Computed values

Compound; Symmetry; expt.; Method; Remark; Result
MgTaPt2; P4/mmm; -; DFT-PBEsol; -; "elastic tensor component C13 133.3 GPa; elastic tensor component C33 247.7 GPa; elastic tensor component C44 120.1 GPa; Poisson's ratio νH in the Hill approximation 0.275; vL (polycrystal) 4.421 km s⁻¹; polycrystalline transverse sound velocity 2.462 km s⁻¹"
ReRu2; P63/mmc; -; PET-OMat-S (machine-learned potential); without LO-TO splitting; highest-frequency Γ mode without LO–TO splitting 224 cm-1
Y2C electride; R-3m; volume 22.71 Å³/atom (diffraction); HISS; -; V/N 23.1 Å3/atom
B7 N4 P3; I4̄m2; -; DFT-PBEsol; -; V/N 8.1 Å3/atom
Nb1 Sb1 Ti2; Ama2; -; optB88-vdW; -; computed band-gap energy 0.00 eV
Cu1 Hf1 Pt1 Si2; I4̄m2; -; DFT-PBEsol; -; heat of formation -0.70 eV atom⁻¹
cubic caesium cadmium chloride; Pm3̄m; -; BLYP; without LO-TO splitting; highest-frequency Γ mode without LO–TO splitting 196 cm-1
Au1 In4 Pd2; C2/m; -; MACE-MPA-0 (machine-learned potential); -; "isotropic shear modulus μ (Hill approximation) 14.74 GPa; VRH Young's modulus 41.22 GPa; Poisson's ratio νH in the Hill approximation 0.398; vL (polycrystal) 3.083 km s⁻¹; polycrystalline transverse sound velocity 1.269 km s⁻¹; Debye temperature derived from elastic moduli 151.4 K"
AlN (aluminium nitride); R3m; AlN (F-43m): smallest direct gap 5.93 eV (film, spectroscopic ellipsometry); HSE12; -; computed minimum direct band gap 6.015 eV
Hf1 Si1 Ti1; P6̄2m; -; DFT (r2SCAN); -; V/N 17.1 Å3/atom
ordered Mg₀.₅Cd₀.₂₅Zn₀.₂₅O; Amm2; -; HLE16; -; electron effective mass m* 0.40 mₑ
Ga1 O2 P1 Se2; P1; -; r2SCAN+D3(BJ)-ATM; -; "mean clamped-ion dielectric constant 4.238; directionally averaged long-wavelength refractive index 2.059"
baddeleyite-type hafnium dioxide; -; band gap 6.0 eV (monoclinic, approximate); PBE0; -; computed band-gap energy 6.42 eV
Ir1 Mo1 Nb1 Ti1; F4̄3m; -; DFT (r2SCAN); -; V/N 15.7 Å3/atom
Au1 Hf3 Pt2; P4/mmm; -; WC; -; computed band-gap energy 0.00 eV
Ba1 Sb1 Y1; P4/nmm; -; SOGGA; -; V/N 34.1 Å3/atom